Calculated properties

At the r2SCAN0 level, BiHg$_2$Ba$_4$AsSb$_2$ (Pm) shows a V/N of 36.6 Å^3/atom.
At the r2SCAN+SOC level, HfPt2Ag (P4/mmm) shows a V/N of 16.9 Å^3/atom.
According to r²SCAN, NiAs-type scandium monotelluride (P6$_3$/mmc) has a V/N of 25.6 Å^3/atom.
According to PET-OMAD-S (machine-learned potential), SnPd$_2$Au$_2$Sb (R3m) has a V/N of 20.4 Å^3/atom.
According to HSE, Lu$_2$Hf$_2$O$_7$ (lutetium hafnate) (C2/m) has a V/N of 15.8 Å^3/atom.
According to PET-MAD-S 1.6 (machine-learned potential), SnPt$_2$AgSr (I$\bar{4}$m2) has a V/N of 22.3 Å^3/atom.
At the rVV10 level, Sn$_3$STe$_2$Se$_3$ (P1) shows a V/N of 28.3 Å^3/atom.
According to GGA-PBEsol, MgZnO2 (P4/mmm) (-1.5% uniaxial strain along [110]) has a V/N of 9.5 Å^3/atom.
At the r²SCAN level, NiPtAl2 (P4/mmm) shows a V/N of 13.2 Å^3/atom.
According to r²SCAN, Zn$_2$PN$_3$ (Cmc2$_1$) (+1% [100] uniaxial strain) has a V/N of 10.5 Å^3/atom.
At the optB88-vdW level, Al$_2$InN$_3$ (P$\bar{3}$m1) (+0.8% [11$\bar{2}$0] uniaxial strain) shows a V/N of 9.9 Å^3/atom.
At the MS-PBEl level, GaAg$_2$BaGe (I$\bar{4}$m2) shows a V/N of 23.8 Å^3/atom.
At the rVV10 level, Zr$_3$SSe$_5$ (P3m1) shows a V/N of 25.5 Å^3/atom.
At the rVV10 level, NiPtTe$_4$ (P2/m) shows a V/N of 25.3 Å^3/atom.
At the PET-OMat-S (machine-learned potential) level, Cu$_2$W (I4/mmm) shows a V/N of 13.3 Å^3/atom.
At the MACE-MPA-0+D3(BJ) (machine-learned potential) level, K2ScInO4 (P2/m) shows a V/N of 14.2 Å^3/atom.
According to PET-OMat-S (machine-learned potential), Pb$_2$Sn$_4$SeTe$_5$ (P3m1) has a V/N of 32.8 Å^3/atom.
At the GGA-PBEsol level, Mn$_2$SrBa$_2$O$_8$ (R$\bar{3}$m) (under biaxial strain of -0.75% in the (0001) plane) shows a V/N of 14.5 Å^3/atom.
At the r²SCAN level, AlGa$_5$As$_6$ (C222) shows a V/N of 22.8 Å^3/atom.
According to r²SCAN, Li6BiSb (P4/mmm) (1 + 1 superlattice) has a V/N of 17.9 Å^3/atom.
At the PET-OMAD-S (machine-learned potential) level, hexagonal diamond silicon (under biaxial strain of -3% in the (10$\bar{1}$0) plane) shows a V/N of 19.2 Å^3/atom. Measurements on unstrained Si (Fd-3m) find a volume of 20.02 Å³/atom (300 K, diffraction).
At the r²SCAN level, CuIrBa$_2$ (R3m) shows a V/N of 35.4 Å^3/atom.
According to r²SCAN, RhTa$_4$ (I4/m) has a V/N of 17.1 Å^3/atom.
At the LC-ωPBE level, SrBaGe (F$\bar{4}$3m) shows a V/N of 39.8 Å^3/atom.
According to r2SCAN+rVV10, TaRu5 (Cmmm) has a V/N of 14.1 Å^3/atom.
According to GGA-PBEsol, NbHfN$_2$ (P6$_3$/mmc) has a V/N of 10.9 Å^3/atom.
At the vdW-DF-cx level, SnCd$_2$S$_2$Te (P3m1) shows a V/N of 30.9 Å^3/atom.
According to r2SCAN+SOC, K2AgF3 (Immm) has a V/N of 17.3 Å^3/atom.
At the HSE level, HfNb2N (P4/nmm) shows a V/N of 15.0 Å^3/atom.
According to r²SCAN, MoWGe4 (Cmmm) has a V/N of 15.0 Å^3/atom.
According to MACE-MPA-0 (machine-learned potential), chalcopyrite zinc silicon phosphide (I$\bar{4}$2d) has a V/N of 19.6 Å^3/atom.
According to r2SCAN+D3(BJ)-ATM, V$_2$LuK$_3$O$_8$ (P$\bar{3}$m1) has a V/N of 15.7 Å^3/atom. Experiment gives V2LuK3O8 (P-3m1) a volume of 16.07 Å³/atom (293 K, diffraction).